1. Ca$_5$Sb$_3$H (I4/mcm): HSE06 computed VBM–CBM gap 0.89 eV
2. TlLiCl$_4$ (I$\bar{4}$): G0W0 with spin-orbit coupling computed VBM–CBM gap 4.94 eV
3. Nb$_2$Na$_2$O$_5$F$_2$ (I4$_1$md): HSE06 computed VBM–CBM gap 4.84 eV
4. CuSiP$_2$ (I$\bar{4}$2d): r2SCAN computed VBM–CBM gap 0.00 eV
5. BiRhTh (Pnma): HSE06 computed VBM–CBM gap 0.07 eV
6. TbLiNa$_2$Cl$_6$ (R3): PBEsol (remark: 4f levels left out) computed VBM–CBM gap 5.21 eV
7. cesium dibromoiodide (CsIBr$_2$) (Pnma): HSE06 computed VBM–CBM gap 3.14 eV
8. lead selenate (PbSeO$_4$) (Pmn2$_1$): DD-r²SCANH with spin-orbit coupling computed VBM–CBM gap 5.60 eV [measured: PbSeO4 (P21/c): band gap = 4.3 eV (powder, diffuse reflectance)]
9. K4Nb3SbO12 (R3m): G0W0 with spin-orbit coupling computed VBM–CBM gap 4.22 eV
10. ZrLi$_2$TeO$_6$ (R3): HSE06 computed VBM–CBM gap 4.99 eV [measured: band gap = 4.08 eV]
11. PbGeTeO$_6$ (P312): HSE06 with spin-orbit coupling computed VBM–CBM gap 3.51 eV
12. PtSrN (P4/mmm): rev-vdW-DF2 computed VBM–CBM gap 0.00 eV
13. rock-salt ZrN (Fm-3m): PBEsol computed VBM–CBM gap 0.00 eV [measured: band gap = 0 eV (NaCl type, a metal, no gap)]
14. Tl$_4$Sm$_2$Na$_3$ (P$\bar{3}$m1): r2SCAN (remark: 4f levels left out) computed VBM–CBM gap 0.00 eV
15. PtZr$_2$ (I4/mcm): r2SCAN computed VBM–CBM gap 0.00 eV
16. cesium silver bismuth chloride (Cs$_2$AgBiCl$_6$) (P$\bar{3}$m1): DD-r²SCANH with spin-orbit coupling computed VBM–CBM gap 4.77 eV [measured: Cs2AgBiCl6 (elpasolite (double perovskite), Fm-3m): band gap = 2.77 eV (powder, indirect)]